Simulation summary

[hybrid DFT (HSE06)] Ag₂HgSiSSe₃ [No. 8], arsenic incorporated on the sulfur sublattice (AsS), substitution level 1/4: calculated widest DOS gap near the Fermi level EF = 0.414 eV, calculated occupied-unoccupied gap = 0.000 eV
[B3LYP] La2ScAlO6 [P21/c], Pb substituting for Al, 1 in 4: calculated widest DOS gap near the Fermi level EF = 2.413 eV, calculated occupied-unoccupied gap = 1.088 eV, M_tot per cell = 1 μB, largest atomic spin magnetic moment = 0.230 μB
[CAM-B3LYP] Ag₂AuGaF₆ [No. 12], neutral copper in an interstitial position (Cuᵢ), periodic cell with 30 atoms: calculated widest DOS gap near the Fermi level EF = 4.122 eV, calculated occupied-unoccupied gap = 4.122 eV, M_tot per cell = 1 μB, largest atomic spin magnetic moment = 0.470 μB
[hybrid DFT (HSE06)] UMnO₄ [No. 74], copper incorporated on the manganese sublattice (CuMn), substitution level 1/4 (remark: doubtful): calculated widest DOS gap near the Fermi level EF = 0.235 eV, calculated occupied-unoccupied gap = 0.000 eV, M_tot per cell = 14 μB, largest atomic spin magnetic moment = 4.357 μB
[hybrid DFT (HSE06)] Pb₅Zn₅Se₈Te₂ [No. 1]: calculated widest DOS gap near the Fermi level EF = 1.362 eV, calculated occupied-unoccupied gap = 1.362 eV
[DFT-PBEsol] Mo₂SSe₂Te, chlorine incorporated on the sulfur sublattice (ClS) in a sheet, substitution level 1/6 (remark: doubtful: the cell isn't fully relaxed): calculated widest DOS gap near the Fermi level EF = 1.260 eV, calculated occupied-unoccupied gap = 0.000 eV
[PBE0@PBE] In₆WO₁₂ [No. 148], nitrogen incorporated on the oxygen sublattice (NO) (4-fold site), 4.17% N substitution: calculated widest DOS gap near the Fermi level EF = 3.192 eV, calculated occupied-unoccupied gap = 3.192 eV, M_tot per cell = 1 μB
[WC] Ag₂CO₃ [No. 11], gold incorporated on the silver sublattice (AuAg), substitution level 1/12: calculated widest DOS gap near the Fermi level EF = 0.639 eV, calculated occupied-unoccupied gap = 0.639 eV; vs measured: undoped Ag2CO3 (monoclinic, P21/m): band gap 2.5 eV
[HSEsol] CrVO4-type TlPO₄: calculated widest DOS gap near the Fermi level EF = 2.463 eV, calculated occupied-unoccupied gap = 2.463 eV
[DFT (LDA)] CsRbH₂ [No. 123]: calculated widest DOS gap near the Fermi level EF = 2.081 eV, calculated occupied-unoccupied gap = 2.081 eV
[SCAN+rVV10] Hg3Zn5S4Se4 [Pm], neutral Hg-on-Zn antisite (site 2 of 5), 32-atom cell: calculated widest DOS gap near the Fermi level EF = 0.621 eV, calculated occupied-unoccupied gap = 0.621 eV
[GW (G0W0@r²SCAN)] β-MgMoO₄: calculated widest DOS gap near the Fermi level EF = 6.348 eV, calculated occupied-unoccupied gap = 6.348 eV; vs measured: optical gap 4.97 eV (the energy at which the edge's Urbach tails converge, from 100 to 500 K, by optical absorption, on a single crystal)
[DFT (LDA)] alpha-Mg₂C₃, barium incorporated on the magnesium sublattice (BaMg), substitution level 1/12: calculated widest DOS gap near the Fermi level EF = 1.275 eV, calculated occupied-unoccupied gap = 1.275 eV
[hybrid DFT (HSE06)] Li₂Cu₂TiS₄ [No. 121], neutral sulfur-site vacancy (VS), periodic cell with 36 atoms: calculated widest DOS gap near the Fermi level EF = 2.278 eV, calculated occupied-unoccupied gap = 2.278 eV
[SOGGA] Pb₇S₅SeTe [No. 44], neutral lead-site vacancy (VPb) (site 2 of 7), periodic cell with 28 atoms: calculated widest DOS gap near the Fermi level EF = 0.494 eV, calculated occupied-unoccupied gap = 0.000 eV
[optB88-vdW] AuRhO2 [P63/mmc]: calculated widest DOS gap near the Fermi level EF = 0.447 eV, calculated occupied-unoccupied gap = 0.447 eV
[DD-RSH-CAM] MnHfAs₂O₈ [No. 119], sulfur incorporated on the oxygen sublattice (SO) (2-fold site), substitution level 1/24 (remark: not the ground state): calculated widest DOS gap near the Fermi level EF = 5.395 eV, calculated occupied-unoccupied gap = 5.395 eV, M_tot per cell = 15 μB, largest atomic spin magnetic moment = 4.593 μB
[DFT (r2SCAN)] ScIn₃Ga₂N₆ [No. 156], neutral nitrogen-site vacancy (VN) (site 3 of 6), periodic cell with 36 atoms (remark: doubtful: the moment doesn't fit the electron count, so bands are partly filled on this k-mesh): calculated widest DOS gap near the Fermi level EF = 1.174 eV, calculated occupied-unoccupied gap = 0.000 eV
[DFT (LDA)] LaScBi₂O₆ [No. 146]: calculated widest DOS gap near the Fermi level EF = 2.987 eV, calculated occupied-unoccupied gap = 2.987 eV
[hybrid DFT (HSE06)] Ga2S2Te [I41md], Sn substituting for Te, 1 in 6 (remark: doubtful): calculated widest DOS gap near the Fermi level EF = 1.198 eV
[MS2] Al₂TeSe₄ [No. 87], chlorine incorporated on the selenium sublattice (ClSe), substitution level 1/16: calculated widest DOS gap near the Fermi level EF = 0.747 eV, calculated occupied-unoccupied gap = 0.747 eV
[hybrid DFT (HSE06)] In₆GaAlN₈ [No. 6], neutral nitrogen-site vacancy (VN) (site 7 of 8), periodic cell with 32 atoms: calculated widest DOS gap near the Fermi level EF = 1.496 eV, calculated occupied-unoccupied gap = 0.000 eV
[hybrid DFT (HSE06)] ZrSn₂Se₆, nanosheet: calculated widest DOS gap near the Fermi level EF = 1.092 eV, calculated occupied-unoccupied gap = 1.092 eV
[PBE0] M-GdTaO₄, chromium incorporated on the tantalum sublattice (CrTa), substitution level 1/4 (remark: doubtful): calculated widest DOS gap near the Fermi level EF = 3.277 eV